At the PBEsol level, Pr₃SbTe₂ (space group Immm) shows a V/N of 31.7 A^3/atom.
According to HSE06, Ag₂GaBSe₄ (space group I4̄) has a static εr of 9.8.
According to r2SCAN with the gap of G0W0 from r2SCAN, with independent particles, Y₃SbO₇ (space group Cmcm) (gap: G0W0) has a max. principal optical refractive index extrapolated to zero photon energy of 1.88 and an effective single-oscillator energy of 11.5 eV.
At the r2SCAN level, AcPt₃ (space group Pm3̄m) shows a root-mean-square Fermi speed ⟨v_F²⟩^(1/2) of 5.95 10⁵ m/s, a plasma energy along the a direction of 5.01 eV, an intraband plasma frequency for b-axis polarisation of 5.01 eV and a plasma frequency ωp along c of 5.01 eV.
At the r2SCAN level, Ca₆N₃I₂Cl (space group P3̄m1) shows a bulk modulus B of 58 GPa.
According to isotropic Eliashberg theory in PBEsol, ZnAl (space group R3̄m) has an isotropic Eliashberg Tc of 0.6 K.
At the AMSET without the carriers' screening of phonons (r2SCAN's bands fitted to HSE06's, with spin-orbit coupling) level, Cu₂SiSe₃ (space group Cc) shows an n-type Seebeck coefficient S (10¹⁹ cm⁻³, 600 K, AMSET) of -175 μV K⁻¹, a 1/τ_POP (electrons, pure crystal, 600 K) of 21.7 per ps, a relative contribution of polar optical phonons to electron scattering in the pure crystal at 600 K of 85 % and an AMSET n-type conductivity at 600 K for n = 10¹⁹ cm⁻³ of 268 S/cm.
According to PBEsol, on the structure from r2SCAN0, Y₃Au₃Sb₄ (space group I4̄3d) has an ε∞ (PBEsol) of 25.97.
At the G0W0 from r2SCAN level, Mg₃MoO₆ (space group R3) shows an electron energy at the onset of rapid impact ionization from G0W0 of 9.92 eV, a theoretical G0W0 band gap used for the impact ionization rates of 4.69 eV and a G0W0 electron lifetime at 15 eV above the CBM of 1.93 fs.
At the r2SCAN level, Ca₅Si₂N₆ (space group C2/m) shows a crystallographic density Dx of 3.08 g/cm³, an energy above the convex hull of competing phases of -30 meV/atom and a cohesive energy of 5.08 eV/atom.
According to r2SCAN+U, LaMoO₃ (space group Pnma) (temperature: 300, grain: 20) has a four-phonon scattering fraction for heat-carrying modes at 300 K from the Boltzmann transport equation with r2SCAN+U of 7.4 % and a MFP above which phonons contribute half of κL at 300 K from the Boltzmann transport equation with r²SCAN+U of 49.7 nm.
At the HSE06 level, lead tetraborate (PbB₄O₇) (space group Pmn2₁) shows a theoretical energy band gap of 5.65 eV.
According to r2SCAN, Cd₄In₂O₇ (space group P6₃/mmc) has a magnetic moment of 0.00 μ_B/atom.
At the r2SCAN+rVV10 level, a (110) slab of lithium scandium tungstate (LiScW₂O₈) (space group C2/c) shows a surface energy σ of 0.85 J/m2.
According to r2SCAN, a (201) slab of ordered Zr₀.₂₅Ti₀.₇₅N (space group Cmmm) has a work function φ of 2.51 eV.
At the Boltzmann equation in r2SCAN level, BaY2MgO5 (space group Immm) shows a ratio of coherence conductivity κc to total lattice thermal conductivity κL at 300 K (BTE with the r2SCAN functional) of 13.16 %, an anisotropy factor κ_lat(max)/κ_lat(min) at T = 300 K from the BTE with the r2SCAN meta-GGA of 1.51, a κ_lat along the lowest-conductivity axis (T = 300 K, BTE, r²SCAN) of 3.12 W/(m·K), a mean phonon Γ/ω at 300 K (r2SCAN BTE) of 3.92 % and an average κL (r2SCAN, 300 K) of 3.92 W/(m·K).
At the r2SCAN level, Cu₂InBSe₄ (space group I4̄) shows a highest principal lattice thermal conductivity (LTC) at 300 K from an r2SCAN phonon BTE calculation of 3.39 W/(m·K).
At the r2SCAN level, Hf2Se (space group P-3m1) shows an enthalpy of formation of -0.86 eV/atom.
At the r2SCAN level, Li6MgPb2 (space group P-3m1) shows a bulk modulus B of 28 GPa.
According to r2SCAN+rVV10, Cs2TeO3 (space group P321) has a modulus of rigidity of 8 GPa and an elastic modulus (E) of 22 GPa.
According to r2SCAN, a (101̄1) slab of Ta₅Si₃N (space group P6₃/mcm) has a work function φ of 4.05 eV.
According to r2SCAN, ordered Mg₀.₈Zn₀.₂Se (space group P2₁) (temperature: 300) has a highest principal lattice thermal conductivity (LTC) at 300 K from an r2SCAN phonon BTE calculation of 13.34 W/(m·K), an isotopically pure average lattice thermal conductivity at 300 K (r2SCAN, BTE) of 13.02 W/(m·K), a four-phonon scattering rate of heat-carrying phonons normalized to their total rate at 300 K (Boltzmann equation, r2SCAN functional) of 14.6 %, a mean free path above which phonons carry half of the heat at 300 K (Boltzmann transport, r²SCAN) of 135.7 nm, an a-axis lattice thermal conductivity at 300 K (r2SCAN, phonon BTE) of 12.11 W/(m·K) and a lattice thermal conductivity along the b axis at 300 K (BTE, r2SCAN) of 13.34 W/(m·K).
According to r2SCAN, for the best-conducting or the mean polarisation, LiSr3Tl (space group Cmcm) has an energy of the first plasmon for the polarisation of highest conductivity or averaged over polarisations of 6.27 eV.
At the r2SCAN level, K₃BaNb₄O₁₂ (space group Im3̄m) shows a V/N of 13.0 A^3/atom.
According to r2SCAN, Ti4Mn3Rh (space group Pmmm) has a magnetic moment of 0.19 μ_B/atom.
According to a calculation of effective masses (r2SCAN on HSE06's structure, without spin-orbit coupling), Ca₄Nb₂O₉ (space group P3̄c1) (remark: or more) has a maximum eigenvalue of the hole effective-mass tensor of 50 m_e.
According to r2SCAN, IrGa₂Si₂ (space group C2/m) has a theoretical energy band gap of 0.00 eV.
According to r2SCAN, MgNi₂Ge₂ (space group I4/mmm) has a V/N of 15.1 A^3/atom.
According to r2SCAN+rVV10, LiSb₄Te₇ (space group P3̄m1) has a current spin polarisation (positive for majority spin) of 0.00 %, a root-mean-square Fermi speed ⟨v_F²⟩^(1/2) of 3.63 10⁵ m/s, a minimum plasma frequency over all directions of 1.00 eV, a resistivity–mean free path product of 65.9 10⁻¹⁶ Ω m², a ρ0λ along the optimal transport axis of 50.2 10⁻¹⁶ Ω m² and a resistivity times electron mean free path along the axis where the product is largest of 174.2 10⁻¹⁶ Ω m².
At the HSE06 level, delafossite CuFeO2 (space group R-3m) (temperature: 300) (remark: without scattering by spins) shows a lattice thermal conductivity along the most conductive direction at 300 K from the Boltzmann transport equation with HSE06 of 36.28 W/(m·K), an isotopically pure mean κL at 300 K (HSE06, BTE) of 24.37 W/(m·K), a HSE06 lattice thermal conductivity in the a direction at 300 K from the phonon BTE of 17.87 W/(m·K), a lattice contribution to the thermal conductivity along b at 300 K (Boltzmann transport, HSE06 hybrid functional) of 17.87 W/(m·K) and a component of the lattice thermal conductivity tensor along c at 300 K (DFT-HSE06, BTE) of 36.28 W/(m·K). In the lab, it shows a thermal conductivity of 6 W/(m K) (304 K) and a thermal conductivity of 8.6 W/(m K) (301 K).
At the r2SCAN+rVV10 level, Ga4TeSe3 (space group Cm) shows an enthalpy of formation of -0.60 eV/atom.
At the Boltzmann equation in r2SCAN+rVV10 level, 1T-platinum disulfide shows a ratio of coherence conductivity κc to total lattice thermal conductivity κL at 300 K (BTE with the r2SCAN functional) of 0.09 %, a r2SCAN+rVV10 anisotropy ratio (max/min) of the lattice thermal conductivity at 300 K of 28.9, a κ_lat along the lowest-conductivity axis (T = 300 K, BTE, r²SCAN) of 4.39 W/(m·K), a r2SCAN+vdW average phonon linewidth-to-frequency ratio at 300 K of 0.3 % and a r2SCAN BTE lattice thermal conductivity at 300 K, averaged over x, y and z of 86.05 W/(m·K). Experimentally, PtS2 (P-3m1) has a thermal conductivity of 85.6 W/(m K) (film, 4 nm, in the basal plane, 295 K, optothermal Raman).